{"compound": "LiC", "space_group": "Immm", "system": "+2% biaxial strain in the (001) plane, other dimensions held", "measured": "unstrained LiC (Immm): highest zone-centre phonon 1872 cm⁻¹ (powder, Raman at room temperature)", "method": "DFT-PBE", "remark": "without LO-TO splitting", "highest zone-center phonon [cm-1]": 1868}